Computed values

compound & space group & system & functional & remark & result & experiment \\
\hline
NaBe$_{4}$As$_{3}$ & R-3m & - & DFT (PBEsol) & - & lowest optical phonon at the zone centre (negative if imaginary) 58.19 cm⁻¹ & - \\
BaMg2N2 & P-3m1 & at 9 GPa & DFT (r2SCAN) & - & volume 14.4 Å³/atom & - \\
Zr$_{2}$Si & I4/mcm & +1.6% biaxial strain in the (001) plane & AM05 & - & volume 19.3 Å³/atom & unstrained Zr2Si (I4/mcm): volume 19.29 Å³/atom (diffraction) \\
InAu2Sb & Pm & - & DFT (LDA) & - & density of states within about 0.2 eV of the Fermi level 0.403 states/eV per atom; mean Fermi velocity 8.958 10⁵ m/s & - \\
Pb$_{3}$ZnSn$_{2}$S$_{6}$ & C2/m & - & MS1 & doubtful: it includes the strain energy of another functional's geometry & energy of formation -0.40 eV/atom & - \\
NaLiTeO4 & I-4 & +0.8% uniaxial strain along [110] & PET-OMAD-S (machine-learned potential) & - & energy relative to the unstrained cell 0.130 meV/atom; uniaxial stress, positive in tension 0.287 GPa & - \\
ScPdCuGe$_{2}$ & I-4m2 & -1.2% biaxial strain in the (001) plane & DFT (r2SCAN) & - & strain normal to the (001) plane 1.172 % & - \\
AgRhPt$_{2}$Al$_{4}$ & P4mm & - & PET-OMat-S (machine-learned potential) & without LO-TO splitting & top optical phonon 349 cm-1 & - \\